{"formula": "Hg2Cu3S3Te2", "sg": "R3m", "xc": "r2SCAN+D3(BJ)-ATM", "volume [Å³ per atom]": 23}
{"formula": "NaLiTe", "sg": "P42/mmc", "xc": "HSE06 hybrid DFT", "volume [Å³ per atom]": 28, "experiment": "NaLiTe (Pnma): volume 25.07 Å³/atom (diffraction)"}
{"formula": "InGa2PBi2", "sg": "I-4m2", "xc": "optB88-vdW", "volume [Å³ per atom]": 31}
{"formula": "TaNiSi4", "sg": "R-3m", "xc": "DFT (PBEsol)", "volume [Å³ per atom]": 15}
{"formula": "Ca2Pt2Ga", "sg": "Immm", "xc": "DFT (PBEsol)", "volume [Å³ per atom]": 21}
{"formula": "ordered Sr0.5Ca0.5Al2O4", "sg": "Pm", "xc": "SevenNet-0 (machine-learned potential)", "volume [Å³ per atom]": 11}
{"formula": "NbFe4", "sg": "I4/mmm", "xc": "HISS", "remark": "doubtful: it relaxed to a cell whose proportions differ from the given one's by over 8%", "volume [Å³ per atom]": 14}
{"formula": "LiIrS2", "sg": "R-3m", "xc": "vdW-DF3-opt1", "volume [Å³ per atom]": 16}
{"formula": "CaInO2I", "sg": "C2/m", "xc": "MACE-MPA-0 (machine-learned potential)", "volume [Å³ per atom]": 21}
{"formula": "CuInSn", "sg": "P42/mmc", "xc": "PET-OMat-S (machine-learned potential)", "volume [Å³ per atom]": 22}
{"formula": "Ga2NSb", "sg": "Pmc21", "case": "-1.2% axial strain in the [100] direction", "xc": "HISS", "volume [Å³ per atom]": 18}
{"formula": "Si3C", "sg": "R3m", "case": "at 2.5 GPa", "xc": "SevenNet-l3i5 (machine-learned potential)", "volume [Å³ per atom]": 15}
{"formula": "As2Sb2S3Se3", "sg": "R3m", "xc": "DFT-LDA", "volume [Å³ per atom]": 22}
{"formula": "Pd2AgAl", "sg": "P4/mmm", "xc": "DFT-LDA", "volume [Å³ per atom]": 14}
{"formula": "Nb2Co", "sg": "I4/mmm", "xc": "r2SCAN meta-GGA", "volume [Å³ per atom]": 16}
{"formula": "ordered LaTa0.5Nb0.5Se4", "sg": "C2", "xc": "DFT (PBEsol)", "volume [Å³ per atom]": 26}